Calculated properties

[PBE] In1 N3 Sc2 [Immm, no. 71]: volume = 12.1 Å^3/atom
[AM05] Sb1 Te1 Th1 [P4/nmm, no. 129]: E_f = -1.06 eV/atom
[SCAN] InSc3N4 [Pmm2] (remark: doubtful): harmonic mean of the directional hole effective masses = 0.739 m0
[PET-OMAD-S (machine-learned potential)] C1 Ge1 Nb1 Si1 [P3m1, no. 156]: E_f = 0.14 eV/atom
[PET-MAD-S 1.6 (machine-learned potential)] In1 N2 Sc1 [Pmmm, no. 47]: B0 = 199 GPa
[PBE] WSe2 (tungsten diselenide), ultrathin sheet: WF = 4.33 eV
[HSE03] Cl4 Hg1 Sn1, ultrathin sheet: IP = 7.36 eV
[PBEsol] C3 Ta2 V1 [C2/c, no. 15]: volume = 10.4 Å^3/atom
[AM05] Ba2 Ge2 Mg1 O7 [P-42_1m, no. 113]: effective mass of electrons = 0.40 m0
[PBE] wurtzite CuI [P63mc]: volume = 28.1 Å^3/atom; vs expt.: volume 28.51 Å³/atom (diffraction)
[GW (G₀W₀@PBE)] Al1 As3 Ga1 In1 [P3m1, no. 156]: theoretical direct band gap = 0.627 eV
[r2SCAN+D3(BJ)] ZrSnSe4 [C2/m], +2% uniaxial strain along [001], other dimensions held: average nearest-neighbor distance = 2.693 Å, shortest center-to-vertex distance in the Se coordination polyhedron = 2.687 Å, distance from selenium to the furthest atom in its first coordination sphere = 2.787 Å
[r²SCAN] Mo1 Te4 W1 [Pm, no. 6]: theoretical band gap = 0.00 eV
[PBEsol] Ni1 Si1 V1 [F-43m, no. 216]: c12 = 141.5 GPa, c44 = 93.22 GPa, maximum local spin moment = 0.672 Bohr magnetons, Voigt-Reuss-Hill Poisson ratio ν_VRH = 0.310, longitudinal sound velocity vl (polycrystalline) = 7.128 km s⁻¹, polycrystalline transverse sound velocity = 3.743 km s⁻¹
[PET-OMAD-S (machine-learned potential)] Cu3 Ru1 [P4/mmm, no. 123], shear strain of +1.5% between the [110] and [001] directions: energy relative to the unstrained structure = 0.792 meV per atom, shearing stress = 1.411 GPa
[PBE] gupeiite (triiron silicide): theoretical band gap = 0.00 eV; vs expt.: band gap 0 eV (metallic, no gap)
[MACE-MPA-0 (machine-learned potential)] Ge2 Pd3 Ru1 Si2 [Pm, no. 6] (remark: without LO-TO splitting): maximum zone-center phonon frequency (no LO-TO splitting) = 316 cm-1
[PBEsol] B2 Co2 Fe1 Ni1 [Cm, no. 8], (010) biaxial strain, ε = +2% (remark: doubtful): net magnetization = 0.67 Bohr magnetons per atom
[PBE] Ti3Ru5 [Im-3m]: net magnetization = 0.19 Bohr magnetons per atom
[PBE+D4] Ga4Al3PAs6 [R3m], at 3 GPa: volume = 21.7 Å^3/atom
[B3LYP] hexagonal delafossite ScCuO2, under biaxial strain of +2.4% in the (10-10) plane, other dimensions fixed: theoretical band gap = 4.07 eV; vs expt.: unstrained ScCuO2 (phase not stated): optical gap 3.3 eV
[PBE+D3] In3 Lu1 [Pm-3m, no. 221], (001) biaxial strain, ε = -2.4%: volume = 23.1 Å^3/atom; vs expt.: unstrained In3 Lu1 (Pm-3m): volume 23.59 Å³/atom (diffraction)
[PBE] Al1 Ga1 In2 Se6 [R3, no. 146] (remark: doubtful): density of states N(E) averaged over approximately EF ± 0.2 eV = 0.018 states/eV per atom
[PBEsol] Hf1 O8 Ti1 Zr2 [I-42m, no. 121], uniaxially strained by +3% along [100]: effective mass of electrons = 2.78 m0